Benchmark for Li3Fe2(AsO4)3 (P21/c)

Volume: calculated: r²SCAN+U 11.82 Å³/atom | expt.: 11.73 Å³/atom (diffraction)